Simulation summary

ordered Na₂Mo₀.₅W₀.₅O₄ (F4̄3m) was studied in GGA-PBE, where its enthalpy of formation equals -2.11 eV atom⁻¹. Within r²SCAN+D3(BJ), hafnium tetrachloride (HfCl₄) (P2/c) is found to have an enthalpy of formation of -2.16 eV atom⁻¹. Measurements on HfCl4 (P2/c) find a formation enthalpy of -233.9 kcal/mol. Within GGA-PBEsol, La4CrWO12 (Amm2) is found to have an enthalpy of formation of -2.90 eV atom⁻¹. YTeCl (P6₃mc) was studied in r2SCAN meta-GGA, where its enthalpy of formation equals -2.00 eV atom⁻¹. Within revTPSS, LaY₂S₃ (lanthanum yttrium sulfide) (Immm) (remark: doubtful: it includes the strain energy of another functional's geometry) is found to have an enthalpy of formation of -2.17 eV atom⁻¹. HfNi₂Si₂ (hafnium nickel silicide) (I4/mmm) was studied in MACE-MPA-0 (machine-learned potential), where its enthalpy of formation equals -0.77 eV atom⁻¹. Within DFT-LDA, the Ti-Nb-Mn compound TiNbMn₄ (P6₃mc) is found to have an enthalpy of formation of -0.27 eV atom⁻¹. ScNbN₂Br₂ (Pmm2) was studied in DFT-LDA (remark: doubtful: it includes the strain energy of another functional's geometry), where its enthalpy of formation equals -1.71 eV atom⁻¹. Within DFT-LDA, BaSrScNbO₆ (P4/nmm) (remark: doubtful: it includes the strain energy of another functional's geometry) is found to have an enthalpy of formation of -3.41 eV atom⁻¹. vacancy-ordered double perovskite Rb₂WCl₆ (Fm3̄m) was studied in GGA-PBE (remark: doubtful: it includes the strain energy of another functional's geometry), where its enthalpy of formation equals -1.54 eV atom⁻¹. Experimentally, it has a formation enthalpy of -1429 kJ/mol (single crystal, 298 K). the Rb-Bi compound Rb₃Bi (P6₃/mmc) was studied in WC, where its enthalpy of formation equals -0.46 eV atom⁻¹. CsRbSnClI₅ (Imm2) was studied in GGA-PBE, where its enthalpy of formation equals -1.14 eV atom⁻¹. Within rev-vdW-DF2, ordered CdS₀.₄Se₀.₄Te₀.₂ (Imm2) (remark: doubtful: it includes the strain energy of another functional's geometry) is found to have an enthalpy of formation of -0.58 eV atom⁻¹. Within r²SCAN+D4, Ga6N5P (Cm) is found to have an enthalpy of formation of -0.54 eV atom⁻¹. MgSn₂Br₆ (magnesium tin bromide) (P3̄1m) was studied in LDA+SOC (remark: doubtful: it includes the strain energy of another functional's geometry), where its enthalpy of formation equals -1.22 eV atom⁻¹. Within PBE+D3(BJ), WMo₂S₃Se₃ (Cm) is found to have an enthalpy of formation of -0.82 eV atom⁻¹. Within PET-OMAD-S (machine-learned potential), BaSi (Cmcm) is found to have an enthalpy of formation of -0.46 eV atom⁻¹. As measured, it has a formation enthalpy of -100 kJ/mol (give or take 0.03, by Knudsen effusion). Within GGA-PBE, Ni₃Sn₂S₂ (nickel tin sulfide) (R3̄m) is found to have an enthalpy of formation of -0.38 eV atom⁻¹. Within PET-MAD-S 1.6+D3(BJ) (machine-learned potential), calcium chloride (CaCl₂) (Fm3̄m) is found to have an enthalpy of formation of -2.79 eV atom⁻¹. In experiments on CaCl2 (Pnnm), the formation enthalpy is -795 kJ/mol (standard enthalpy, from Born-Haber cycle data). Within DFT-LDA, arsenic selenide (As₂Se₃) (C2/m) (remark: doubtful: it includes the strain energy of another functional's geometry) is found to have an enthalpy of formation of -0.12 eV atom⁻¹. Experimentally, As2Se3 (phase not stated) has a formation enthalpy of -102.6 kJ/mol. Within RPBE, ordered TaW₀.₅Mo₀.₅Si₄ (Cmm2) (remark: doubtful: it includes the strain energy of another functional's geometry) is found to have an enthalpy of formation of -0.38 eV atom⁻¹. Within GGA-PBEsol, Cd₂Hg₅Te₇ (cadmium mercury telluride) (R3m) is found to have an enthalpy of formation of -0.21 eV atom⁻¹. Ba₂ZrRuO₆ (barium zirconium ruthenium oxide) (P4/mmm) was studied in MACE-MPA-0 (machine-learned potential), where its enthalpy of formation equals -2.63 eV atom⁻¹. ordered ZnS₀.₅Se₀.₂₅Te₀.₂₅ (Cm) was studied in GGA-PBE, where its enthalpy of formation equals -0.67 eV atom⁻¹. Within GGA-PBE, Ga₂AlAs₂Sb (P3m1) is found to have an enthalpy of formation of -0.30 eV atom⁻¹. ordered Ba₀.₅Ca₀.₅Zr₀.₅Ti₀.₅O₃ (F4̄3m) was studied in r2SCAN meta-GGA, where its enthalpy of formation equals -3.48 eV atom⁻¹. γ-copper iodide was studied in r2SCAN meta-GGA, where its enthalpy of formation equals -0.31 eV atom⁻¹. When CuI (F-43m) is measured, the formation enthalpy is -67.8 kJ/mol (298.15 K). Within GGA-PBE, ordered In₀.₅Ga₀.₅Sb (Cm) is found to have an enthalpy of formation of -0.12 eV atom⁻¹. ordered In₀.₅Ga₀.₅As₀.₇₅Sb₀.₂₅ (R3m) was studied in DFT-LDA (remark: doubtful: it includes the strain energy of another functional's geometry), where its enthalpy of formation equals -0.20 eV atom⁻¹. Within GGA-PBEsol, SnPb₂SiCGe₃ (Amm2) is found to have an enthalpy of formation of 0.50 eV atom⁻¹. Within GGA-PBE, a 2D slab of ordered W₀.₅Mo₀.₅Se₁.₅Te₀.₂₅S₀.₂₅ is found to have an enthalpy of formation of -0.60 eV atom⁻¹. Within SevenNet-0 (machine-learned potential), 2H-GaCuO2 (P63/mmc) is found to have an enthalpy of formation of -1.36 eV atom⁻¹.